First-principles data

C15 ZrMo<sub>2</sub> by BEEF-vdW, with its ensemble's spread → formation energy from the elements -0.1 eV per atom [experiment: formation enthalpy = -17.4 kJ/mol, or -0.06011 eV/atom (powder, high-temperature direct synthesis calorimetry)]
Br3 Cs1 Mn1 (P6<sub>3</sub>/mmc) by optB88-vdW → rigidity modulus μ of the isotropic aggregate 8.42 GPa, Young's modulus of a randomly oriented polycrystal 21.9 GPa, isotropic Poisson ratio ν 0.300, c<sub>11</sub> 33.3 GPa, c<sub>12</sub> 12.1 GPa, c<sub>13</sub> 7.8 GPa
α-ThC<sub>2</sub> by r2SCAN → cohesive energy 7.45 eV per atom [experiment: cohesive energy = 7.35 eV per atom (monoclinic, atomization energy from thermochemical data at 298 K)]
P1 Re2 (Pnma) by r2SCAN → B<sub>0</sub> 318 GPa [experiment: bulk modulus = 304 GPa (powder)]